Computed values

| Compound | Space group | Case | Method | Remark | Highest zone-center phonon [cm⁻¹] | expt. |
|---|---|---|---|---|---|---|
| L12 TiAl3 | Pm-3m | - | DFT (PBEsol) | without LO-TO splitting | 353 | - |
| NbSbP2O10 | P4mm, tetragonal | - | r²SCAN+D3(BJ)-ATM | without LO-TO splitting | 1181 | - |
| 2H-YCuO2 | - | [11-20]–[1-100] shear strain: +3.6% | DFT (r2SCAN) | without LO-TO splitting | 734 | - |
| gamma-dinickel orthosilicate | - | under biaxial strain of +1.5% in the (111) plane | rigid-ion Morse (force field) | without LO-TO splitting | 872 | unstrained Ni2SiO4 (spinel, Fd-3m): highest zone-centre phonon 849 cm⁻¹ (Raman) |